Computed values

When Pb4HgSeTe4 (space group I4/mmm) is calculated with WC (remark: doubtful: the gap is so narrow that the bands may be crossed or inverted), the theoretical E_gap is 0.1 eV.
When Ta3N5 (space group Cmcm) (+1% biaxial strain in the (100) plane) is calculated with hybrid DFT (HSE06), the theoretical E_gap is 2.3 eV.
When BiSO (space group I4/mmm) is calculated with DFT (PBEsol), the K_0 is 80 GPa.
We ran hybrid DFT (HSE06) on Cu2MgGeS2Te2 (space group C2) and found that its theoretical lowest direct bandgap is 1.415 eV.
We ran r²SCAN+rVV10 on Ru3Ni (space group Imm2) and found that its formation energy from the elements is 0.1 eV/atom.
We ran r²SCANh on Na2MnF6 (space group P-31m) (spins ferromagnetic) and found that its volume is 12 Å3/atom.
We ran DFT (PBEsol) on Ru3GaC (space group Pm-3m) (with the lattice vectors of Co3GaC) and found that its K_0 is 704 GPa.
When PtCu3 (space group Pm-3m) (+3% uniaxial strain along [110]) is calculated with r²SCAN+SOC (remark: doubtful), the average electron speed at the Fermi level is 5.326 10⁵ m/s.
We ran hybrid DFT (HSE06) on Cs4CdBi2Cl12 (space group R-3m) and found that its volume is 34 Å3/atom.
We ran r²SCAN+D3(BJ) on TaCl3Br (space group C2/m) and found that its electron effective mass is 2.18 m₀.
We ran DFT (r2SCAN) on V5Ru2Fe (space group I4/mmm) ([001] axis strained uniaxially by -2%) and found that its DOS within ~0.2 eV of E_F is 0.744 states/eV per atom, its elastic strain energy is 6.386 meV atom⁻¹ and its uniaxial stress (+ tensile, − compressive) is -7.930 GPa.
When Pt2ZnGe2 (space group P-3m1) is calculated with DFT (PBEsol), the volume is 17 Å3/atom.
We ran PET-OMAD-S (machine-learned potential) on Pb2Zn5S7 (space group R3m) and found that its volume is 22 Å3/atom.
When Ca2In (space group Pnma) is calculated with DFT (r2SCAN), the a is 7.253 Å, the lattice parameter b is 5.370 Å, the cell length c is 9.937 Å, the density is 3.347 g/cm^3, the avg. NN distance r_NN is 3.279 Å and the shortest center-to-vertex distance in the Ca coordination polyhedron is 3.222 Å. In the lab, Ca2In (Pnma) shows a = 7.275, b = 5.371, c = 9.99 Å (diffraction, on the paper's own axes).
We ran rev-vdW-DF2 on Ta2Ti2WRu3 (space group P4mm) (remark: doubtful: it includes the strain energy of another functional's geometry) and found that its formation energy from the elements is -0.4 eV/atom.
When Ga2CrTeO8 (space group Cmmm) is calculated with hybrid DFT (HSE06), the maximum spin magnetic moment on a single atom is 2.117 μB.
We ran DFT (PBEsol) on ordered Hf0.5Ti0.5O2 (space group Pm) and found that its K_0 is 236 GPa. When Hf0.5Ti0.5O2 (columbite-type (alpha-PbO2), disordered cations, Pbcn) is measured, the bulk modulus is 147 GPa (ceramic, 300 K, high-pressure x-ray diffraction).
When Ti3SnO (space group Pm-3m) is calculated with rVV10+SOC, the magnetization M is 0.4 μB/atom.
We ran DFT (PBEsol) on B20 MnSi (pressurized to 10 GPa) and found that its volume is 11 Å3/atom. Experiment gives MnSi (P213) at ambient pressure a volume of 11.84 Å³/atom (diffraction).
When V2Ru (space group P-3m1) is calculated with hybrid DFT (HSE06), the C33 is 405.8 GPa, the C44 is 164.5 GPa, the ν_H is 0.295, the isotropic aggregate V_P is 7.157 km/s, the transverse sound velocity v_t of the polycrystalline aggregate is 3.859 km/s and the elastic Debye temperature θ_D is 545.8 K.
We ran PET-OMAD-S (machine-learned potential) on BeZn3Te3S (space group R3m) (remark: without LO-TO splitting) and found that its ω_max(Γ) is 450 cm^-1.
When ScAg3As2O8 (space group C2/m) ((100) in-plane biaxial strain of +0.8%) is calculated with v2-sregTM, the electron effective mass is 0.38 m₀.
When VSn3S7Se (space group P3m1) (-3% biaxial strain in the (0001) plane, other dimensions held) is calculated with rVV10, the magnetization M is 0.1 μB/atom.
We ran DFT (r2SCAN) on VAs2 (space group I4/mmm) and found that its C13 is 97.28 GPa, its C33 is 123.9 GPa, its C44 is 56.54 GPa, its ν_H is 0.282, its isotropic aggregate V_P is 5.299 km/s and its transverse sound velocity v_t of the polycrystalline aggregate is 2.921 km/s.